Simulation summary

crystal	symmetry	system	experiment	method	remark	result
ordered Cs1.5K0.5S	No. 115	neutral V(K), 24-atom cell	-	HSE06	doubtful: the k-mesh, or the interpolation on it, may be too coarse	calculated maximum bandgap in the neighbourhood of the Fermi energy 2.580 eV
SnLiS2	No. 166	(10-10) surface, 6.5 Å film	-	TASK	-	work function φ 4.42 eV
Pb2BeMgP4	No. 82	-	-	HSE06	-	calculated band gap 0.99 eV
Al2CuSc3	No. 123	(101) surface, 15.3 Å film	-	WC	doubtful: it includes the strain energy of another functional's geometry	specific surface energy 1.67 J/m²
VTi2WC4	-	(11-20)-oriented film, about 8 Å thick, with Ta for the outermost Ti	-	PBEsol	-	average nearest-neighbour interatomic distance 2.057 Å; thickness t measured between outermost atomic centres 6.312 Å; separation between a replacement atom and the closest atom in the rest of the thin film 2.052 Å
Ti4BaS8	No. 166	Se(S) (site 1 of 2), 3.12% Se	-	HSE06	-	near-Fermi-level density of states (DOS, window half-width ≈ 0.4 eV) 0.369 states/eV per atom
ordered Ga0.8Al0.2Sb	No. 119	Ge(Sb) (site 1 of 3), 1 in 15	Ga0.8Al0.2Sb (alloy, F-43m): band gap = 0.94 eV (300 K, cast ingot, p-type 8.6e17 to 2.8e18 cm-3, optical)	HSE06	-	calculated maximum bandgap in the neighbourhood of the Fermi energy 0.904 eV; calculated HOMO-LUMO gap 0.000 eV
CuScGe	No. 189	(10-10) surface, 11.1 Å film	-	r²SCAN+SOC	-	work function φ 3.10 eV
Sr2ZnGa4Ge3	P-4m2	neutral Zn-on-Ge antisite (5-fold site), 30-atom cell	-	HSE06	-	near-Fermi-level density of states (DOS, window half-width ≈ 0.4 eV) 0.268 states/eV per atom
Ti6ZrGe4	No. 166	(0001) surface, 21.1 Å film	-	PBEsol	-	near-Fermi-level density of states (DOS, window half-width ≈ 0.2 eV) 1.066 states/eV per atom
Sc2InAlN4	P4mm	(110) surface, 11.1 Å film	-	HSE06	-	IP 4.41 eV
FeSeS	P21/c	neutral Fe vacancy, 24-atom cell, from the pure elements	-	SevenNet-l3i5 (machine-learned potential)	-	formation energy 2.20 eV
Cu2CaO3	No. 59	(100) surface, 6.1 Å film	-	SevenNet-0 (machine-learned potential)	-	specific surface energy 0.59 J/m²
CdSn2S3	Imm2	sheet, 2 layers	-	HSE06	-	calculated smallest direct gap 1.328 eV
AlB4P3Sb2	No. 160	-	-	HSE12s	-	median energy of optical transitions 5.582 eV
Al2NiIr2MnTi2	No. 115	Fe(Ni), 1 in 4	-	HSE06	-	near-Fermi-level density of states (DOS, window half-width ≈ 0.4 eV) 0.182 states/eV per atom
AuLaOS	No. 67	neutral Ar(i), 32-atom cell, from the pure elements	-	r²SCAN+rVV10	-	formation energy 4.35 eV
TaCo	P63/mmc	(10-10) surface, 4.3 Å film	-	PET-OMat-S (machine-learned potential)	-	specific surface energy 2.71 J/m²
AlGaP2Te4Se4	P1	-	-	LDA	doubtful: it relaxed to a cell whose proportions differ from the given one's by over 8%	calculated band gap 0.24 eV
VO2	Cmcm	(110) surface, 14.0 Å film	-	WC	doubtful: it includes the strain energy of another functional's geometry	specific surface energy 1.21 J/m²
Nb2S	No. 12	-	-	r2SCAN	-	lattice parameter a 13.76 Å; b-axis lattice constant 3.367 Å; unit-cell parameter c 9.158 Å
Al2MnV	No. 216	(110) surface, 16.6 Å film	-	LDA	doubtful: it includes the strain energy of another functional's geometry	specific surface energy 2.84 J/m²
iron trialuminide	No. 136	-	-	PET-OMat-S (machine-learned potential)	-	atomic volume 15.7 Å^3/atom
rhodium dioxide	No. 205	(110) surface, 6.8 Å film	-	HSE06	-	calculated band gap 0.00 eV
CuPSe	Pnma	(001) surface, 10.7 Å film	-	PBEsol	-	specific surface energy 1.12 J/m²
Ni2YMgSi2	No. 164	(10-10) surface, 7.0 Å film	-	HSE06	doubtful: it includes the strain energy of another functional's geometry	specific surface energy 1.99 J/m²
Ga2MgCa5	No. 69	neutral V(Ga), 32-atom cell, from the pure elements	-	MACE-MPA-0 (machine-learned potential)	-	formation energy 1.35 eV
GaCo3Sc2	No. 194	-	-	PET-OMat-S (machine-learned potential)	-	atomic volume 14.3 Å^3/atom
strontium orthostannate	No. 138	-	Sr2SnO4 (Cmce): optical gap = 4.6 eV (roughly, at an unstated temperature, by optical absorption)	DD-r²SCANH	-	calculated maximum bandgap in the neighbourhood of the Fermi energy 5.990 eV; calculated HOMO-LUMO gap 5.990 eV
Ga3RuSc3Ge2	No. 157	neutral Sc(i), 54-atom cell	-	rev-vdW-DF2	-	near-Fermi-level density of states (DOS, window half-width ≈ 0.4 eV) 0.387 states/eV per atom
MgSbSe2I	No. 12	-	-	PBEsol	-	heat of formation -0.77 eV atom⁻¹
AgSi2Bi3	No. 9	-	-	PBEsol	-	heat of formation 0.36 eV atom⁻¹